First-principles data

compound  space group  system  functional  calculated band gap [eV]  measured
zinc-blende CdTe  F4̄3m  +2% (110) biaxial strain  DFT-LDA  0.47  unstrained CdTe (sphalerite, F-43m): band gap = 1.5 eV (at Γ)
Pt1 Se1 Sr2  R3̄m  at the lattice parameters of Ba₂PtSe  HSE06 hybrid DFT  1.80  -
cubic perovskite LiTaO₃  -  -  PBEsol0  4.39  LiTaO3 (R3c): band gap = 4.7 eV
C6 Sr1  R3̄m  -  HSEsol  0.00  C6 Sr1 (P63/mmc): band gap = 0 eV (a metal, no gap)
ScTe  P63/mmc  +1.6% biaxial strain in the (0001) plane  HSE06 hybrid DFT  0.00  -
BaSr2CaZn  P4/mmm  -  DFT (PBEsol)  0.00  -
Br1 Rb1  P6₃/mmc  -  HSE12s  5.17  Br1 Rb1 (Fm-3m): band gap = 7.2 eV
Cd3 O4 Zn1  P4̄3m  -  DFT-LDA  0.00  Cd3 O4 Zn1 (alloy, Fm-3m): optical gap = 2.8 eV